Calculated properties

HfMoRu (P4mm) | r²SCAN | formation energy -0.42 eV per atom
CaZnHf2N4 (Cm, No. 8) | r²SCAN | formation energy -1.49 eV per atom
Gd2CuO4 (I4/mmm) | r²SCAN+U | volume 12.8 Å³ per atom [experimental value: volume = 12.85 Å³/atom (diffraction)]
BaV13O18 (R-3, No. 148) | HSE | net magnetic moment 0.00 μB per atom
Ni2NbSi (Pmn21) | r²SCAN | formation energy -0.55 eV per atom
Sr2Ga2Te5 (P21/c) | the learned potential PET-MAD, at its own relaxed structure and not DFT's | volume in a learned potential, at its own relaxed structure 34.13 Å³ per atom | formation energy in a learned potential, at its own relaxed structures -1.129 eV per atom | energy above rivals in a learned potential, at its own relaxed structures 39 meV per atom
MnPdGe2 (P-3m1, No. 164) | r²SCAN | net magnetic moment 0.86 μB per atom
orthorhombic PdS2 (Pbca) | rev-vdW-DF2 | density 4.93 g/cm³ | energy above competing phases -27 meV/atom [experimental value: density = 4.71 g/cm³ (orthorhombic)]
Zr4CN3 (Pm-3m) | r²SCAN | shear modulus 171 GPa | Young's modulus 420 GPa
tetragonal Mn2B(312) surface (I4/mcm, No. 140) | r²SCAN | work function 4.43 eV
TlCu3Ti2Te5(010) surface (Cmcm, No. 63) | r²SCAN | surface energy 0.06 J/m²
Fe4CoB3 (I4/mcm, No. 140) | r²SCAN | net magnetic moment 1.36 μB per atom